Computed values

monoclinic NbVO5 (No. 8), -3.6% (001) biaxial strain
functional: PBEsol
remark: doubtful
hole mass (harmonic mean over directions): 1.855 m_e

orthorhombic Co3PdSi8 (No. 65), P = 4 GPa
functional: CHGNet 0.3.0 (machine-learned potential)
volume: 13 Å³ per atom

cubic elemental silicon (No. 206)
functional: PBE
energy relative to the diamond structure: 157.6 meV/atom

BiAlO3 (P4mm)
functional: rSCAN
remark: doubtful: it includes the strain energy of another functional's geometry
formation energy: -2.4 eV per atom

Sr2ZnWO6 (P21/c), -2% biaxial strain in the (001) plane
functional: MACE-MPA-0 (machine-learned potential)
volume: 13 Å³ per atom
measured: unstrained Sr2ZnWO6 (P21/c): volume = 12.52 Å³/atom (diffraction)

CdHg4S5 (I-4m2)
functional: PBE
bulk modulus: 51 GPa

C54 titanium digermanide
functional: PW91
remark: doubtful: it includes the strain energy of another functional's geometry
formation energy: -0.4 eV per atom

TiZr2N3 (P-3m1)
functional: PBE
density of states within about 0.2 eV of the Fermi level: 0.358 states/eV per atom

C15 ScIr2 (No. 227)
functional: PET-OMat-S (machine-learned potential)
bulk modulus: 210 GPa

rhombohedral ordered CdS0.5Se0.5 (No. 166)
functional: PBEsol
volume: 21 Å³ per atom

trigonal Hf2ZrS6 (No. 164), +1.5% axial strain along [1-100] at fixed cross-section
functional: PBE
computed smallest direct gap: 1.380 eV

MgMnF4 (P4/mmm)
functional: PBEsol+U
computed band gap: 3.7 eV

tetragonal LiAu3 (No. 139)
functional: PBE
density: 14.53 g/cm³
mean distance to the nearest neighbour: 2.847 Å
lattice constant a: 4.027 Å
lattice constant c: 8.430 Å
mean distance from the Au site to its 12 nearest neighbours: 2.892 Å

HfO2 (Pca21), +2% uniaxial strain along [100]
functional: AM05
hole mass (harmonic mean over directions): 2.133 m_e

As2FeAlO6 (Pmm2)
functional: rev-vdW-DF2
net magnetic moment: 0.5 μB per atom

LiAlO2 (P3m1)
functional: PBE
lattice constant a: 3.065 Å
lattice constant c: 5.050 Å
density: 2.664 g/cm³
mean distance to the nearest neighbour: 1.783 Å
measured: LiAlO2 (γ, P41212): density = 2.55 g/cm³

nickel, ε_[110] = -0.75%, uniaxial
functional: PBEsol
density: 9.407 g/cm³
mean distance to the nearest neighbour: 2.431 Å
shortest distance from Ni to its first shell of neighbours: 2.431 Å
longest distance from Ni to its first shell of neighbours: 2.450 Å
mean transverse strain: 0.213 %
measured: unstrained Ni (fcc, Fm-3m): density = 8.9 g/cm³ (298 K)

SnWS3Se, sheet
functional: r2SCAN
remark: doubtful
work function: 5.6 eV

monoclinic ScAlGaN3 (No. 8)
functional: LDA
formation energy: -1.5 eV per atom

triclinic Na4CuPdF8 (No. 2), -0.8% (100) biaxial strain
functional: HSE06
net magnetic moment: 0.1 μB per atom

monoclinic ordered WSe1.75S0.25 (No. 8), -3% (001) biaxial strain
functional: PBE
computed smallest direct gap: 1.124 eV

cubic Ag2O (Pn-3m)
functional: PET-OMAD-S (machine-learned potential)
remark: without LO-TO splitting
highest zone-center phonon frequency: 561 cm⁻¹
measured: highest zone-centre phonon = 540 cm⁻¹ (powder, 300 K, far-infrared absorption)

rhombohedral Sn3TeSe3S2 (No. 146)
functional: PET-OMAD-S (machine-learned potential)
shear modulus (Hill average): 15.78 GPa
Young's modulus (Hill average): 39.15 GPa
elastic constant C11: 94.99 GPa
elastic constant C12: 29.12 GPa
elastic constant C13: 11.79 GPa
elastic constant C33: 16.03 GPa

In2PAs (P3m1), P3m1 order with 12% unlike pairs
functional: PBEsol
volume: 27 Å³ per atom

15R-zinc(II) sulfide (No. 160)
functional: B3LYP
computed smallest direct gap: 3.785 eV
measured: ZnS (sphalerite, F-43m): band gap = 3.6 eV (at Γ)

chromium(III) oxide chloride, two-dimensional (2D) nanosheet, in-plane εxx = εyy = +0.8%
functional: PBEsol
mean distance to the nearest neighbour: 2.090 Å
height between the outermost atoms: 5.011 Å
shortest distance from O to its first shell of neighbours: 1.980 Å
longest distance from O to its first shell of neighbours: 2.019 Å

monoclinic HfSi3O8 (No. 5), P = 9 GPa
functional: HSE06@PBE
computed band gap: 5.9 eV

rhombohedral SnSb2O6 (No. 146), ε_[11-20] = +1%, uniaxial
functional: PBE+D3(BJ)
lattice constant c: 14.74 Å
density: 5.626 g/cm³
mean distance to the nearest neighbour: 2.044 Å
shortest distance from Sn to its first shell of neighbours: 2.057 Å
longest distance from Sn to its first shell of neighbours: 2.217 Å
mean transverse strain: -0.432 %

Heusler MnCo2Ga (Fm-3m)
functional: PET-OMat-S (machine-learned potential)
bulk modulus: 198 GPa

tetragonal SiS2 (I-42d), on the lattice of GeS2
functional: LDA
static dielectric constant: 8

AgInCl4 (C2/m), +1.5% biaxial strain in the (100) plane, other dimensions held
functional: LDA
lowest optical phonon at the zone centre (negative if imaginary): 33.87 cm⁻¹

tetragonal Re6PbGeC2 (No. 123)
functional: MS2
remark: doubtful: it includes the strain energy of another functional's geometry
formation energy: 0.7 eV per atom